wurtzite BP (P63mc), at 8 GPa; PET-OMAD-S (machine-learned potential); cell volume per atom 11.1 A^3/atom [expt.: BP (F-43m) at ambient pressure: volume = 11.77 Å³/atom (diffraction)]